formula, space group, case, method, remark, result, measured
CuNi3Co2, P4/mmm, -, r2SCAN, -, magnetic moment 0.94 μB/atom, -
Lu3RhNi2, P4/mmm, on the lattice of Sc3RhNi2, HSE06, without LO-TO splitting, highest zone-center phonon 185 cm-1, -
AgAlSeS, P3m1, -, LDA, -, volume 18.9 Å³/atom, -
Ni4PdMn, F-43m, -, PBEsol, -, lattice constant a 6.548 Å; density 9.370 g/cm³; mean distance to the nearest neighbour 2.447 Å, -
Li2NaP, Fm-3m, -, AM05, -, electron effective mass 0.31 m_e, -
InPdPt, C2/m, -, PBEsol+DMFT, -, largest lasting moment of a d shell in the paramagnet 0.016 μB; largest instantaneous moment of a d shell 0.695 μB; mass enhancement of the quasiparticles 1.013, -
ordered Hg0.4Zn0.6S0.2Te0.8, R3m, -, HISS, -, calculated band gap 0.82 eV, -
WBaAs3, C2/m, pressurized to 3 GPa, LDA, -, density of states within about 0.2 eV of the Fermi level 0.355 states/eV per atom, -
Cu2Ta, I4/mmm, -, rSCAN, -, density of states within about 0.2 eV of the Fermi level 0.777 states/eV per atom; mean Fermi velocity 5.483 10⁵ m/s, -
AgZnCaBa, Amm2, -, HSE06, doubtful: it includes the strain energy of another functional's geometry, formation energy -0.20 eV/atom, -
dinickel orthosilicate, Fd-3m, -, LDA+U, -, magnetic moment 0.57 μB/atom, -
KAgCdS2, P2/c, -, AM05, -, calculated smallest direct gap 2.443 eV, "KAgCdS2 (alloy, P-3m1): band gap 1.92 eV (diffuse reflectance)"
InAlTe3, P21/m, -, PBEsol, -, formation energy -0.28 eV/atom, -
Hg4ZnS5, I-4m2, -, PBEsol, -, shear modulus (Hill average) 18.16 GPa; Young's modulus (Hill average) 49.75 GPa; elastic constant C11 92.32 GPa; elastic constant C12 39.50 GPa; elastic constant C13 57.26 GPa; elastic constant C33 79.05 GPa, -
ordered In0.5Ga0.5P0.5As0.5, R3m, -4.5% (0001) biaxial strain, CHGNet 0.3.0 (machine-learned potential), -, volume 23.9 Å³/atom, -
Pd2In3, P-3m1, -1.6% biaxial strain in the (0001) plane, r2SCAN, -, lowest optical phonon at the zone centre (negative if imaginary) 94.92 cm⁻¹, -
InSrS2Cl, C2/m, -, r2SCAN+SOC, -, electron effective mass 0.35 m_e, -
ordered RbAgSe0.5Te0.5, P-6m2, -, r2SCAN+SOC, doubtful: the gap is so narrow that the bands may be crossed or inverted, calculated band gap 0.11 eV, -
AuTiB, P-3m1, -, PBEsol, -, density of states within about 0.2 eV of the Fermi level 0.426 states/eV per atom; shear modulus (Hill average) 90.08 GPa; Young's modulus (Hill average) 231.9 GPa; elastic constant C11 322.1 GPa; elastic constant C12 94.65 GPa; elastic constant C13 122.9 GPa, -
AlInMgSe2S2, C2, -, PBEsol, -, static dielectric constant 8.7, -
TaHf3C, Pm-3m, -, r2SCAN+D3(BJ)+SOC, -, density of states within about 0.2 eV of the Fermi level 0.926 states/eV per atom, -
CdGa2S3Se, P1, -, r2SCAN, -, lattice constant a 5.620 Å; lattice constant b 5.691 Å; lattice constant c 6.483 Å; density 4.281 g/cm³; mean distance to the nearest neighbour 2.341 Å, -
ZrLi2RbCsSe4, P2, -, r2SCAN, -, hole mass (harmonic mean over directions) 1.066 m_e, -
AlZn3, P-6m2, -, r2SCAN, -, density 6.196 g/cm³; mean distance to the nearest neighbour 2.716 Å; lattice constant a 2.716 Å; lattice constant c 9.361 Å; mean distance from the Zn site to its 12 nearest neighbours 2.756 Å, -